DFT results

1. AlN<sub>2</sub>Y in No. 156, ε<sub>biax</sub> = +1% in the (0001) plane: DFT (PBEsol) shear modulus (Hill average) 43.68 GPa, Young's modulus (Hill average) 118.2 GPa, elastic constant C11 194.2 GPa, elastic constant C12 91.86 GPa, elastic constant C13 111.9 GPa
2. delafossite CuO<sub>2</sub>Rh in No. 166: PET-OMAD-S (machine-learned potential) shear modulus (Hill average) 35.89 GPa, Young's modulus (Hill average) 100.9 GPa, elastic constant C11 208.1 GPa, elastic constant C12 117.3 GPa, elastic constant C13 170.4 GPa, elastic constant C33 415.3 GPa
3. B2AsN in P-4m2: PET-OMAD-S (machine-learned potential) shear modulus (Hill average) 136.3 GPa, Young's modulus (Hill average) 331.9 GPa, highest zone-centre vibration of the computed cell 947.2 cm⁻¹, energy of mixing from BN and BAs in the F-43m structure 710.2 meV/atom, Poisson's ratio (Hill average) 0.217, longitudinal speed of sound in a polycrystal 8.839 km/s
4. rock-salt barium sulfide, pressure: 0.5 GPa: DFT (PBEsol) shear modulus (Hill average) 26.44 GPa, Young's modulus (Hill average) 67.23 GPa, elastic constant C11 110.2 GPa, elastic constant C12 18.33 GPa, elastic constant C44 17.96 GPa
5. L10 CuPd in P4/mmm: DFT (PBEsol) shear modulus (Hill average) 52.82 GPa, Young's modulus (Hill average) 144.6 GPa, highest zone-centre vibration of the computed cell 243.5 cm⁻¹, Poisson's ratio (Hill average) 0.369
6. GaIn<sub>2</sub>N<sub>4</sub>Sc in No. 166: DFT (PBEsol) shear modulus (Hill average) 107.2 GPa, Young's modulus (Hill average) 272.2 GPa, elastic constant C11 356.3 GPa, elastic constant C12 139.1 GPa, elastic constant C13 99.07 GPa
7. tetragonal hafnium dihydride: PET-OMAD-S (machine-learned potential) shear modulus (Hill average) 30.73 GPa, Young's modulus (Hill average) 86.47 GPa, elastic constant C11 216.2 GPa, elastic constant C12 135.6 GPa, elastic constant C13 133.5 GPa, elastic constant C33 169.9 GPa
8. zinc-blende aluminum phosphide: DFT (PBEsol) shear modulus (Hill average) 46.01 GPa, Young's modulus (Hill average) 117.3 GPa, elastic constant C11 128.0 GPa, elastic constant C12 66.09 GPa, elastic constant C44 60.04 GPa
9. Al<sub>3</sub>GaN<sub>4</sub> in No. 121, ε<sub>biax</sub> = -3% in the (100) plane: DFT (PBEsol) shear modulus (Hill average) 111.6 GPa, Young's modulus (Hill average) 286.8 GPa, energy relative to the unstrained cell 17.77 meV/atom, mean in-plane stress, positive in tension -9.187 GPa, Poisson's ratio (Hill average) 0.285
10. indium(I) iodide in No. 63, pressure: 3 GPa: PET-OMAD-S (machine-learned potential) shear modulus (Hill average) 14.33 GPa, Young's modulus (Hill average) 37.99 GPa, Poisson's ratio (Hill average) 0.325, longitudinal speed of sound in a polycrystal 2.915 km/s, transverse speed of sound in a polycrystal 1.484 km/s, elastic Debye temperature 157.9 K
11. TaTiW<sub>2</sub> in No. 99: EAM (force field) shear modulus (Hill average) 98.22 GPa, Young's modulus (Hill average) 255.5 GPa, elastic constant C11 321.9 GPa, elastic constant C12 163.4 GPa, elastic constant C13 166.8 GPa, elastic constant C33 286.2 GPa
12. AlB2 in P6/mmm: PET-OMAD-S (machine-learned potential) shear modulus (Hill average) 104.8 GPa, Young's modulus (Hill average) 264.5 GPa, elastic constant C11 564.4 GPa, elastic constant C12 97.28 GPa, elastic constant C13 -0.44 GPa, elastic constant C33 394.0 GPa [lab value: Young's modulus = 500 GPa (single crystal, platelets, tensile, in platelet plane)]
13. O<sub>8</sub>PbSn<sub>3</sub> in No. 71: DFT (PBEsol) shear modulus (Hill average) 74.35 GPa, Young's modulus (Hill average) 195.3 GPa, highest zone-centre vibration of the computed cell 705.4 cm⁻¹, Poisson's ratio (Hill average) 0.314, longitudinal speed of sound in a polycrystal 6.025 km/s, transverse speed of sound in a polycrystal 3.139 km/s
14. Al<sub>2</sub>N<sub>4</sub>ScY in No. 160: PET-MAD-S 1.6 (machine-learned potential) shear modulus (Hill average) 138.8 GPa, Young's modulus (Hill average) 338.6 GPa, elastic constant C11 390.0 GPa, elastic constant C12 133.5 GPa, elastic constant C13 69.57 GPa, elastic constant C33 487.3 GPa
15. Nb<sub>2</sub>W<sub>3</sub> in No. 166: SevenNet-l3i5 (machine-learned potential) shear modulus (Hill average) 56.71 GPa, Young's modulus (Hill average) 158.1 GPa, elastic constant C11 317.8 GPa, elastic constant C12 207.7 GPa, elastic constant C13 212.1 GPa, elastic constant C33 326.1 GPa
16. AgAl<sub>6</sub> in No. 148: EAM (force field) shear modulus (Hill average) 26.17 GPa, Young's modulus (Hill average) 71.50 GPa, elastic constant C11 125.8 GPa, elastic constant C12 71.90 GPa, elastic constant C13 69.03 GPa, elastic constant C33 130.1 GPa
17. ILiS<sub>3</sub> in No. 173: DFT (PBEsol) shear modulus (Hill average) 3.20 GPa, Young's modulus (Hill average) 8.48 GPa, elastic constant C11 14.95 GPa, elastic constant C12 8.66 GPa, elastic constant C13 -0.72 GPa
18. tetragonal PbTiO3 in P4mm, at 10 GPa: DFT (PBEsol) shear modulus (Hill average) 85.41 GPa, Young's modulus (Hill average) 223.6 GPa, elastic constant C11 366.0 GPa, elastic constant C12 147.0 GPa, elastic constant C13 134.2 GPa [lab value: PbTiO3 (P4mm) at ambient pressure: Young's modulus = 81 GPa (298 K), C13 = 77 GPa (single crystal, Brillouin scattering); PbTiO3 (tetragonal, P4mm) at ambient pressure: C11 = 237 GPa, C12 = 90 GPa]
19. GeSSeSn in No. 160, ε<sub>biax</sub> = -1.5% in the (0001) plane: DFT (PBEsol) shear modulus (Hill average) 32.22 GPa, Young's modulus (Hill average) 79.56 GPa, elastic constant C11 107.3 GPa, elastic constant C12 26.20 GPa, elastic constant C13 35.19 GPa, elastic constant C33 57.47 GPa
20. BaGeF6 in R-3m: DFT (PBEsol) shear modulus (Hill average) 26.10 GPa, Young's modulus (Hill average) 68.14 GPa, elastic constant C11 95.96 GPa, elastic constant C12 42.72 GPa, elastic constant C13 31.04 GPa
21. CdTe<sub>4</sub>Zn<sub>3</sub> in No. 215: PET-OMAD-S (machine-learned potential) shear modulus (Hill average) 21.72 GPa, Young's modulus (Hill average) 56.52 GPa, highest zone-centre vibration of the computed cell 179.4 cm⁻¹, energy of mixing from CdTe and ZnTe in the F-43m structure 9.249 meV/atom, Poisson's ratio (Hill average) 0.301, longitudinal speed of sound in a polycrystal 3.640 km/s
22. AlNaSi in No. 129: PET-OMAD-S (machine-learned potential) shear modulus (Hill average) 21.56 GPa, Young's modulus (Hill average) 54.51 GPa, elastic constant C11 77.44 GPa, elastic constant C12 34.62 GPa, elastic constant C13 19.06 GPa, elastic constant C33 55.57 GPa
23. wurtzite cadmium selenide: DFT (PBE) shear modulus (Hill average) 14.59 GPa, Young's modulus (Hill average) 39.49 GPa, elastic constant C11 65.39 GPa, elastic constant C12 37.40 GPa, elastic constant C13 30.88 GPa [lab value: shear modulus = 15.3 GPa, Young's modulus = 50 GPa, C11 = 74.1 GPa, C12 = 45.2 GPa (hexagonal, single crystal, constant electric field), C13 = 39.3 GPa (at room temperature, on a single crystal)]
24. ilmenite magnesium metastannate: PET-OMAD-S (machine-learned potential) shear modulus (Hill average) 76.19 GPa, Young's modulus (Hill average) 195.2 GPa, elastic constant C11 282.8 GPa, elastic constant C12 122.3 GPa, elastic constant C13 83.07 GPa, elastic constant C33 215.4 GPa
25. rutile tin dioxide in No. 136, input structure in space group 58, Pnnm: PET-OMAD-S (machine-learned potential) shear modulus (Hill average) 46.93 GPa, Young's modulus (Hill average) 129.7 GPa, elastic constant C11 186.7 GPa, elastic constant C12 185.9 GPa, elastic constant C13 136.5 GPa, elastic constant C33 387.4 GPa [lab value: shear modulus = 101.8 GPa (single crystal, average of measured elastic constants), Young's modulus = 230 GPa (typical, dense ceramic), C11 = 262 GPa (single crystal, ultrasonic pulse superposition), C12 = 177.2 GPa (cassiterite (rutile structure), 298 K), C13 = 155.5 GPa (single crystal), C33 = 449.6 GPa (cassiterite (rutile structure), 298 K)]
26. PbFCl-type BrFSr: DFT (PBEsol) shear modulus (Hill average) 23.59 GPa, Young's modulus (Hill average) 60.41 GPa, elastic constant C11 83.87 GPa, elastic constant C12 28.70 GPa, elastic constant C13 36.18 GPa [lab value: C11 = 88.7 GPa, C13 = 35 GPa]
27. C<sub>4</sub>HfTi<sub>3</sub> in No. 221: PET-OMAD-S (machine-learned potential) shear modulus (Hill average) 145.5 GPa, Young's modulus (Hill average) 357.6 GPa, highest zone-centre vibration of the computed cell 658.4 cm⁻¹, energy of mixing from TiC and HfC in the Fm-3m structure 54.97 meV/atom, Poisson's ratio (Hill average) 0.229, longitudinal speed of sound in a polycrystal 7.551 km/s
28. In<sub>2</sub>SSe in No. 160: PET-OMAD-S+D3(BJ) (machine-learned potential) shear modulus (Hill average) 18.45 GPa, Young's modulus (Hill average) 47.14 GPa, elastic constant C11 74.41 GPa, elastic constant C12 29.45 GPa, elastic constant C13 22.46 GPa, elastic constant C33 39.42 GPa
29. NbMoCN in P3m1: SevenNet-0 (machine-learned potential) shear modulus (Hill average) 108.7 GPa, Young's modulus (Hill average) 294.4 GPa, elastic constant C11 444.6 GPa, elastic constant C12 244.7 GPa, elastic constant C13 257.4 GPa, elastic constant C33 677.7 GPa
30. BGaP<sub>2</sub> in No. 156, ε<sub>biax</sub> = +1% in the (0001) plane: DFT (PBEsol) shear modulus (Hill average) 79.10 GPa, Young's modulus (Hill average) 189.6 GPa, elastic constant C11 204.7 GPa, elastic constant C12 46.59 GPa, elastic constant C13 37.79 GPa
31. defect chalcopyrite zinc indium selenide: PET-OMAD-S (machine-learned potential) shear modulus (Hill average) 17.89 GPa, Young's modulus (Hill average) 45.46 GPa, elastic constant C11 46.31 GPa, elastic constant C12 27.44 GPa, elastic constant C13 25.35 GPa, elastic constant C33 48.12 GPa
32. Cl<sub>4</sub>K<sub>3</sub>Rb in No. 221: DFT (PBEsol) shear modulus (Hill average) 9.45 GPa, Young's modulus (Hill average) 24.13 GPa, highest zone-centre vibration of the computed cell 154.5 cm⁻¹, energy of mixing from KCl and RbCl in the Fm-3m structure 6.714 meV/atom, Poisson's ratio (Hill average) 0.277, longitudinal speed of sound in a polycrystal 3.687 km/s [lab value: K0.75Rb0.25Cl (alloy, rock salt, Fm-3m): shear modulus = 8.75 GPa (300 K, Hill average from single-crystal constants, resonance), Poisson's ratio = 0.284 (300 K, Hill average from single-crystal constants, resonance), longitudinal speed of sound = 3.615 km/s (300 K, Hill average from single-crystal constants, resonance)]